First-principles data

## rhombohedral SnGe$_3$ (R3m)
PET-MAD-S 1.6 (machine-learned potential) results
average volume per atom: 26.1 A^3/atom

## orthorhombic SnPbGe$_2$ (Pmc2$_1$), -0.8% (001) biaxial strain
PBEsol results
average volume per atom: 29.6 A^3/atom

## orthorhombic V$_4$TeSe (Imma)
r2SCAN+D3(BJ) results
average volume per atom: 17.0 A^3/atom

## alpha-SnO (P4/nmm)
LDA results
average volume per atom: 16.4 A^3/atom
experimental value: volume = 17.48 Å³/atom (diffraction)